Simulation summary

Q: What does r2SCAN+rVV10 give for Br10 Ni1 Sm6 [P-1] (remark: 4f levels left out)?
A: The calculated least direct gap is 0.43 eV.

Task: estimate the hybrid DFT (HSE06) result for O11 Se2 Ta2 [R-3m].
Answer: calculated least direct gap 4.45 eV, calculated band gap with spin-orbit coupling 4.38 eV and calculated least direct gap with spin-orbit coupling 4.38 eV

Task: estimate the DFT (r2SCAN) result for Ca6 Fe1 N5 [P6_3/mcm].
Answer: calculated least direct gap 0.52 eV

Q: What does r2SCAN+rVV10 give for C17H16N2S3 [P-1]?
A: The calculated least direct gap is 3.02 eV.

Q: What does r2SCAN+U+rVV10 give for CaCoCl4 [Cmcm]?
A: The calculated least direct gap is 3.35 eV.

Q: What does DFT (r2SCAN) give for Ag1 As1 O1 Th1 [P4/nmm]?
A: The calculated least direct gap is 0.47 eV and the calculated band gap with spin-orbit coupling is 0.07 eV.

Task: estimate the hybrid DFT (HSE06) result for TlSrNbS4 [P21/m].
Answer: calculated least direct gap 2.97 eV, calculated band gap with spin-orbit coupling 2.96 eV and calculated least direct gap with spin-orbit coupling 2.96 eV

Task: estimate the hybrid DFT (HSE06) result for Mn1 O6 Sr2 Ta1 [P2_1/c].
Answer: calculated least direct gap 2.80 eV and calculated band gap with spin-orbit coupling 2.47 eV

Q: What does hybrid DFT (HSE06) give for Ag1 F6 Rh1 Tl2 [Fm-3m]?
A: The calculated least direct gap is 3.25 eV, the calculated band gap with spin-orbit coupling is 3.16 eV and the calculated least direct gap with spin-orbit coupling is 3.16 eV.

Task: estimate the hybrid DFT (HSE06) result for Sr2BiNbO6 [Pn-3].
Answer: calculated least direct gap 3.20 eV, calculated band gap with spin-orbit coupling 2.63 eV and calculated least direct gap with spin-orbit coupling 2.63 eV

Task: estimate the hybrid DFT (HSE06) result for K1 O5 V1 Zr1 [C2/c].
Answer: calculated least direct gap 4.00 eV and calculated band gap with spin-orbit coupling 4.00 eV

Q: What does DFT (r2SCAN) give for Cs2 O3 Pu1 [Cmc2_1]?
A: The calculated least direct gap is 1.36 eV and the calculated band gap with spin-orbit coupling is 1.35 eV.

Task: estimate the hybrid DFT (HSE06) result for Ba3ZnIrO6 [C2/c].
Answer: calculated least direct gap 1.51 eV

Task: estimate the hybrid DFT (HSE06) result for C3H5N7O5 [P2_1].
Answer: calculated least direct gap 4.67 eV and calculated band gap with spin-orbit coupling 4.64 eV

Q: What does r2SCAN+rVV10 give for Cs3Ce3PaSe8 [R-3m]?
A: The calculated least direct gap is 0.75 eV.

Task: estimate the DFT (r2SCAN) result for Ir2 O6 Pd1 [P321].
Answer: calculated least direct gap 0.16 eV and calculated band gap with spin-orbit coupling 0.00 eV

Task: estimate the hybrid DFT (HSE06) result for F6 V1 Zr1 [Fm-3m].
Answer: calculated least direct gap 3.43 eV

Task: estimate the hybrid DFT (HSE06) result for Pa1 Te4 Tl3 [Cmmm].
Answer: calculated least direct gap 0.97 eV, calculated band gap with spin-orbit coupling 0.40 eV and calculated least direct gap with spin-orbit coupling 0.72 eV

Task: estimate the r2SCAN+rVV10 result for RbCu2TaSe4 [Ama2].
Answer: calculated least direct gap 1.94 eV and calculated band gap with spin-orbit coupling 1.89 eV

Task: estimate the hybrid DFT (HSE06) result for octalithium plumbate [R-3].
Answer: calculated least direct gap 4.21 eV, calculated band gap with spin-orbit coupling 4.10 eV and calculated least direct gap with spin-orbit coupling 4.22 eV

Task: estimate the hybrid DFT (HSE06) result for C9H14EuN3O10S3 [P-1].
Answer: calculated least direct gap 2.13 eV

Task: estimate the hybrid DFT (HSE06) result for Br4 F2 Pa1 Tl2 [C2/m].
Answer: calculated least direct gap 2.88 eV

Q: What does DFT (r2SCAN) give for Cs1 H4 K1 [P1]?
A: The calculated least direct gap is 3.15 eV.

Task: estimate the hybrid DFT (HSE06) result for Fr1 In1 O2 [I-42d].
Answer: calculated least direct gap 3.09 eV, calculated band gap with spin-orbit coupling 3.07 eV and calculated least direct gap with spin-orbit coupling 3.07 eV

Task: estimate the hybrid DFT (HSE06) result for K2 La2 Se6 U1 [C2/m].
Answer: calculated least direct gap 2.67 eV

Q: What does hybrid DFT (HSE06) give for C5H6Cl2GaN [P-1]?
A: The calculated least direct gap is 4.98 eV and the calculated band gap with spin-orbit coupling is 4.92 eV.

Task: estimate the GW (G₀W₀@r2SCAN) result for Ag1 O2 Y1 [R-3m].
Answer: calculated least direct gap 4.63 eV, quasiparticle weight at valence top 0.76, quasiparticle weight at conduction bottom 0.79, calculated band gap with spin-orbit coupling 4.26 eV and calculated least direct gap with spin-orbit coupling 4.60 eV

When BiI3 (R-3) is measured, the smallest direct gap is 1.96 eV (single crystal, spectroscopic ellipsometry) and the band gap is 1.7 eV.
Task: estimate the hybrid DFT (HSE06) result for bismuth triiodide [P-31m].
Answer: calculated least direct gap 2.88 eV, calculated band gap with spin-orbit coupling 1.53 eV and calculated least direct gap with spin-orbit coupling 1.53 eV

In the lab, MgBr2 (P-3m1) shows a band gap of 8.2 eV.
Task: estimate the hybrid DFT (HSE06) result for MgBr2 [R-3m].
Answer: calculated least direct gap 5.60 eV, calculated band gap with spin-orbit coupling 5.45 eV and calculated least direct gap with spin-orbit coupling 5.45 eV

Task: estimate the DFT (r2SCAN) result for Bi1 Ca1 Cs1 F6 [Imma].
Answer: calculated least direct gap 4.70 eV and calculated band gap with spin-orbit coupling 3.89 eV

Q: What does DFT (r2SCAN) give for K2Cu5(OH)4Cl8·2H2O [Pc]?
A: The calculated least direct gap is 1.01 eV.

Q: What does hybrid DFT (HSE06) give for C14H12O8SZn [P2/c]?
A: The calculated least direct gap is 4.37 eV and the calculated band gap with spin-orbit coupling is 4.37 eV.